Simulation summary

Within DFT-LDA, cubic calcium fluosilicate (CaSiF6) (Fm-3m, #225) (on the lattice of CaTiF6) is found to have a lowest zone-center optical phonon frequency (negative if imaginary) of 92.55 1/cm, a ⟨ε$_∞$⟩ of 1.819, a long-wavelength index of refraction (isotropic average) of 1.349 and a birefringence (n$_e$ − n$_o$) of 0.000.

HfTi$_2$N$_2$ (Immm, #71) (at 5 GPa) was studied in hybrid DFT (HSE06), where its lowest zone-center optical phonon frequency (negative if imaginary) equals 161.1 1/cm.

Within hybrid DFT (HSE06), YCuS$_2$ (Cm, #8) is found to have a V/N of 21 Å³ per atom. Measurements on YCuS2 (Pnma) find a volume of 21.06 Å³/atom (diffraction).

La4Pt3O8 (I4/mmm) was studied in DFT (PBEsol), where its E$_f$ equals -2.2 eV/atom.

Ru2Si (Fm-3m) (at 12 GPa) was studied in hybrid DFT (HSE06), where its V/N equals 14 Å³ per atom.

Within GFN1-xTB (tight binding), GeSi$_6$C (R3m, #160) (+1.6% uniaxial strain along [1-100]) is found to have a V/N of 20 Å³ per atom.

GeSb2Se4 (R-3m) (-2.25% uniaxial strain along [0001], other dimensions held) was studied in r2SCAN+rVV10, where its lowest zone-center optical phonon frequency (negative if imaginary) equals 17.10 1/cm.

Within vdW-DF-cx, SnGe$_4$ (Imma, #74) (-1.2% biaxial strain in the (100) plane) is found to have a theoretical band gap of 0.0 eV.